According to SG4, Cl_Se (site 1 of 2) in ordered HgS₀.₂₅Se₀.₇₅ (Pmn2₁, No. 31) (1 out of 12) has a substitution energy of -0.10 eV.

At the HSEsol level, NiLa₅Te₂ (Pbam, No. 55) shows a density of states within about 0.4 eV of the Fermi level of 0.934 states/eV per atom.

At the DFT-PBEsol level, v_Cl[0] in CdScCsCl₆ (P312, No. 149) (27 atoms per supercell) shows a net spin moment of the cell of 0.991 μB and a largest spin moment on one atom of 0.209 μB.

According to DFT-PBEsol, PdIr (Fddd, No. 70) has a density of states within about 0.4 eV of the Fermi level of 1.135 states/eV per atom, a shear modulus (Hill average) of 132.9 GPa, a Young's modulus (Hill average) of 347.1 GPa, a Poisson's ratio (Hill average) of 0.306, a longitudinal speed of sound in a polycrystal of 5.213 km/s and a transverse speed of sound in a polycrystal of 2.756 km/s.

At the DFT-HSE06 level, Mo_Ti (site 2 of 2) in Ti₃LaBa₂O₉ (P2/m, No. 10) (1 out of 6) shows a density of states within about 0.4 eV of the Fermi level of 0.107 states/eV per atom, a spin polarisation near the Fermi level of -82.49 %, a net spin moment of the cell of 2 μB and a largest spin moment on one atom of 1.622 μB.

At the DFT-PBEsol level, ZrGeO₄ (P4/nbm, No. 125) shows a formation energy of -2.61 eV per atom.

At the WC level, Ga_Zn (next to 6 Cu and 8 Zn) in Zn₃Cu₄ (I4/mmm, No. 139) (1 out of 15) shows a density of states within about 0.4 eV of the Fermi level of 0.252 states/eV per atom.

At the DFT-HSE06 level, a (001)-oriented Cr surface (Pm3̄n, No. 223) (6.2 Å thick film) shows a work function of 4.94 eV. In the lab, Cr (phase not stated) shows a work function of 4.5 eV (thermionic).

At the SCAN+rVV10 level, Be_Te in hexagonal GaTe (P6₃/mmc, No. 194) (6.25% Be doping) shows a calculated widest gap near the Fermi level of 0.363 eV and a calculated gap between filled and empty levels of 0.000 eV. Measurements on GaTe (P63/mmc) find a smallest direct gap of 1.45 eV (film, optical transmission).

At the DFT-HSE06 level, a (100)-oriented ZrHf₂N surface (Cmmm, No. 65) (7.2 Å thick film) shows a density of states within about 0.2 eV of the Fermi level of 0.567 states/eV per atom.

At the DFT-HSE06 level, Ge_C (site 1 of 5) in SiC (P3m1, No. 156) (1 out of 35) shows a lattice constant a of 3.096 Å, a lattice constant c of 12.67 Å, a mean distance from the doped site to its 4 nearest neighbours of 2.178 Å and a change in volume per atom of 2.300 %.

At the DFT-r2SCAN level, Y substituting for In in CdIn2O4 (I41/amd) (1 in 8) shows a calculated widest gap near the Fermi level of 1.727 eV and a calculated gap between filled and empty levels of 1.727 eV.